crystal & space group & method & result & lab value \\
\hline
Zn$_{6}$VTi & #225 & DFT-r2SCAN & volume per atom 14.3 Å³/atom & - \\
AlAu$_{6}$P$_{3}$ & #2 & r2SCAN+rVV10 & formation energy from the elements -0.07 eV atom⁻¹ & - \\
Al$_{2}$Te$_{2}$S & #14 & r2SCAN+rVV10 & ρ 3.74 g/cc; decomposition energy ΔE$_{d}$ (compound minus competing phases) 48 meV/atom; cohesive energy (E$_{coh}$) 3.84 eV atom⁻¹ & - \\
Ni2O(AsO4) & C2/c & r2SCAN+U & formation energy from the elements -1.24 eV atom⁻¹ & - \\
Be15AlSb5O28 & R3m & DFT-r2SCAN & formation energy from the elements -2.48 eV atom⁻¹ & - \\
rutile MnF2 & P42/mnm & DFT-r2SCAN & magnetization M 0.00 Bohr magnetons per atom & - \\
FeSi2 & P4/mmm & DFT-r2SCAN & bulk modulus 197 GPa & bulk modulus 182 GPa (α) \\
KBi2ScTiOs2O12 & R3 & DFT-HSE06 & maximum local moment m$_{max}$ 1.36 Bohr magnetons; J$_{s}$ 0.00 T; E(lowest non-FM order) − E(FM) -63 meV per magnetic atom & - \\
MgTi3V9O16 & R-3m & r2SCAN+U & magnetization M 0.00 Bohr magnetons per atom & - \\
IrFe$_{3}$Ba$_{2}$As$_{4}$ & #21 & DFT-r2SCAN & frequency of the softest optical mode at the Brillouin-zone center 31 cm^-1; maximum phonon frequency ω$_{max}$ at the Gamma point (no NAC) 272 cm^-1 & - \\
wurtzite mercury(II) selenide & - & r2SCAN+rVV10 & volume per atom 29.0 Å³/atom & HgSe (F-43m): volume 27.98 Å³/atom (diffraction) \\
CaKCl$_{3}$F$_{18}$ & #143 & DFT-r2SCAN & ρ 2.45 g/cc; decomposition energy ΔE$_{d}$ (compound minus competing phases) 63 meV/atom; cohesive energy (E$_{coh}$) 2.26 eV atom⁻¹ & - \\